Calculated properties

When Ga3CuAs2Te2 (#115) is calculated with HISS, the calculated energy band gap is 1.31 eV.
We ran SCAN on NaGaGeSe4 (I-4) and found that its conduction-band effective mass is 0.35 m_e.
When Ag4ZnCa (#216) is calculated with MACE-MPA-0 (machine-learned potential), the atomic volume is 20.6 A^3/atom.
We ran PET-OMAD-S (machine-learned potential) on Pt3ScLu2Li3Si3 (#44) and found that its bulk elastic modulus is 122 GPa.
When Ti4TaCo5 (P4/mmm) is calculated with DFT-PBEsol, the ΔH_f is -0.36 eV/atom.
When RhSrO3 (#74) is calculated with PBEsol+SOC, the magnetic moment is 0.17 μ_B/atom.
When hexagonal tantalum diboride is calculated with DFT-r2SCAN, the unit cell dimension a is 3.088 Å, the unit-cell parameter c is 3.311 Å, the calculated density is 12.30 g cm⁻³, the average nearest-neighbor distance is 1.999 Å, the minimum distance from B to its nearest neighbors is 1.783 Å and the longest B–neighbour distance in the first coordination sphere is 1.783 Å. Measurements on TaB2 (P6/mmm) find a = 3.08, c = 3.27 Å (AlB2 type) and a density of 12.58 g/cm³.
When Os6Mo2CrSi3 (#71) (same cell size and shape as CrMo2Fe6Si3) is calculated with DFT-PBEsol, the density of states N(E) averaged over approximately E_F ± 0.4 eV is 0.604 states/eV per atom, the near-E_F spin polarization is 10.20 % and the largest local spin magnetic moment μ_spin is 1.437 μ_B.
We ran rev-vdW-DF2 on Y6In3PN2 (C2/m) and found that its calculated energy band gap is 0.00 eV.
When AuLi4Cl3 (#221) is calculated with DFT (LDA), the calculated direct band gap is 3.447 eV.
We ran DFT-r2SCAN on Al2GaInN4 (#82) and found that its lowest optical phonon frequency at Γ (imaginary shown as negative) is 181.8 cm⁻¹.
We ran PET-OMAD-S (machine-learned potential) on ScVO4 (scandium vanadate) (#63) (remark: without LO-TO splitting) and found that its highest Γ-point phonon frequency is 921 cm⁻¹. In experiments on ScVO4 (I41/a), the highest zone-centre phonon is 826.1 cm⁻¹ (powder, Raman).
When InPdSb (#129) is calculated with DFT-PBEsol, the atomic volume is 22.3 A^3/atom.
We ran vdW-DF3-opt2 on Ge4RuP4 (#1) (remark: doubtful) and found that its conduction-band effective mass is 0.25 m_e.
We ran DFT-HSE06 on In2ZrY2 (#71) (remark: doubtful: it includes the strain energy of another functional's geometry) and found that its ΔH_f is -0.37 eV/atom.
When Ba4Te3Se (Pm-3m) is calculated with PET-MAD-S 1.6+D3(BJ) (machine-learned potential), the atomic volume is 41.1 A^3/atom.
When SrSeF6 (C2/m) is calculated with PET-MAD-S 1.6 (machine-learned potential) (remark: doubtful: it relaxed to a cell whose proportions differ from the given one's by over 8%), the ΔH_f is -2.62 eV/atom.
When Zn2HgBeS4 (#160) is calculated with DD-RSH-CAM, the calculated direct band gap is 2.470 eV.
We ran DFT (LDA) on Zn3Pt2Y (#44) (remark: doubtful: it includes the strain energy of another functional's geometry) and found that its ΔH_f is -0.70 eV/atom.
We ran DFT-PBEsol on MgAu2SiTe4 (#82) and found that its ΔH_f is -0.17 eV/atom.
When Cd2Be2SSe3 (P3m1) is calculated with DFT-r2SCAN (remark: without LO-TO splitting), the highest Γ-point phonon frequency is 597 cm⁻¹.
We ran SevenNet-l3i5 (machine-learned potential) on VSi2 (Fddd) (-0.5% biaxial strain in the (100) plane) and found that its lowest optical phonon frequency at Γ (imaginary shown as negative) is 158.3 cm⁻¹.
When W2SeS2Te (#8) is calculated with rVV10, the ΔH_f is -0.53 eV/atom.
We ran DFT-HSE06 on Ni3CuSi2 (P6/mmm) and found that its calculated energy band gap is 0.00 eV.
We ran DD-RSH-CAM on Cs2ZrBr5I (I4mm) and found that its calculated energy band gap is 4.70 eV.
We ran AM05 on Sn2SiGe (Imm2) (remark: doubtful: it includes the strain energy of another functional's geometry) and found that its ΔH_f is 0.09 eV/atom.
When epsilon-indium monoselenide is calculated with RS-DDH, the calculated energy band gap is 1.21 eV. As measured, it has a band gap of 1.31 eV (4 K, near-band-edge photoluminescence peak).
When NaLiSnF6 (P312) is calculated with DFT-PBEsol (remark: without LO-TO splitting), the highest Γ-point phonon frequency is 548 cm⁻¹.
When InCuSTe (#24) is calculated with DFT-PBEsol, the lowest optical phonon frequency at Γ (imaginary shown as negative) is 56.23 cm⁻¹.
We ran DFT-r2SCAN on PbZnP2 (#122) and found that its atomic volume is 23.8 A^3/atom.
When Cd2Mg2SeTe3 (R3m) is calculated with optB86b-vdW (remark: doubtful: it includes the strain energy of another functional's geometry), the ΔH_f is -0.66 eV/atom.
We ran r2SCAN+D3(BJ) on V4Se4Br3Cl (Cm) (remark: doubtful: the cell and its end members may not have kept one structure) and found that its ΔE_mix vs. P21/m VSeBr and P21/m VSeCl is 1.853 meV per atom.